{"compound": "Ni3Ir3Mo2", "space_group": "P-6m2, hexagonal", "method": "r²SCAN", "formation energy [eV per atom]": -0.20}
{"compound": "Mg3Pd2Y", "space_group": "P6/mmm, hexagonal", "system": "same cell size and shape as YNi2Mg3", "method": "r²SCAN+rVV10", "density of states within about 0.2 eV of the Fermi level [states/eV per atom]": 0.539}
{"compound": "BaPbSnBiO6", "space_group": "F-43m", "method": "LDA", "density of states within about 0.2 eV of the Fermi level [states/eV per atom]": 0.110}
{"compound": "MoNb6", "space_group": "R-3, rhombohedral", "method": "TM", "density of states within about 0.2 eV of the Fermi level [states/eV per atom]": 1.230}
{"compound": "MoNi4", "space_group": "I4/m", "system": "-1% biaxial strain in the (110) plane", "measured": "unstrained MoNi4 (I4/m): volume = 11.66 Å³/atom (diffraction)", "method": "PBEsol", "volume [Å³ per atom]": 11.1}
{"compound": "BiBa3As4", "space_group": "Immm, orthorhombic", "system": "uniaxial strain ∥ [001]: +0.75%", "method": "optB88-vdW", "density of states within about 0.2 eV of the Fermi level [states/eV per atom]": 0.378, "energy relative to the unstrained cell [meV/atom]": 0.252, "uniaxial stress, positive in tension [GPa]": 0.339}
{"compound": "W2TaS4Se2", "space_group": "Cm, monoclinic", "system": "applied [100]–[010] shear of +2.25%", "method": "r²SCAN+D3(BJ)", "density of states within about 0.2 eV of the Fermi level [states/eV per atom]": 0.331}
{"compound": "Sr2FeTaO6", "space_group": "Fm-3m", "method": "r²SCAN", "remark": "doubtful: two programs disagree under PBEsol", "elastic Debye temperature [K]": 544.8}
{"compound": "RuTlRbF6", "space_group": "F-43m, cubic", "method": "PBEsol", "remark": "doubtful: the average over energy may be far from the value at the Fermi level itself, and can even change the other way", "density of states within about 0.2 eV of the Fermi level [states/eV per atom]": 0.881}
{"compound": "Sb4Te3", "space_group": "R-3m", "system": "+2.4% uniaxial strain along [0001]", "method": "SCAN+rVV10", "calculated band gap [eV]": 0.00}
{"compound": "copper metavanadate", "space_group": "P-1, triclinic", "system": "uniaxial strain ∥ [001]: -1%", "method": "HISS", "remark": "doubtful", "hole mass (harmonic mean over directions) [m_e]": 2.735}
{"compound": "AgZn", "space_group": "Fd-3m, cubic", "measured": "AgZn (Pm-3m): volume = 15.72 Å³/atom (diffraction)", "method": "r²SCAN", "volume [Å³ per atom]": 15.8}
{"compound": "NiCaSi2", "space_group": "Cmmm, orthorhombic", "method": "PBEsol", "bulk modulus [GPa]": 103}
{"compound": "GaAsS4", "space_group": "I-4, tetragonal", "method": "PBEsol", "lowest optical phonon at the zone centre (negative if imaginary) [cm⁻¹]": 79.32, "mean electronic relative permittivity": 6.439, "long-wavelength refractive index (mean over directions)": 2.538}
{"compound": "Sr4TiGeO8", "space_group": "Cmmm", "method": "rigid-ion Morse (force field)", "volume [Å³ per atom]": 13.5}
{"compound": "VInF6", "space_group": "Fm-3m, cubic", "system": "same cell size and shape as LuVF6", "method": "TPSS", "calculated band gap [eV]": 0.00}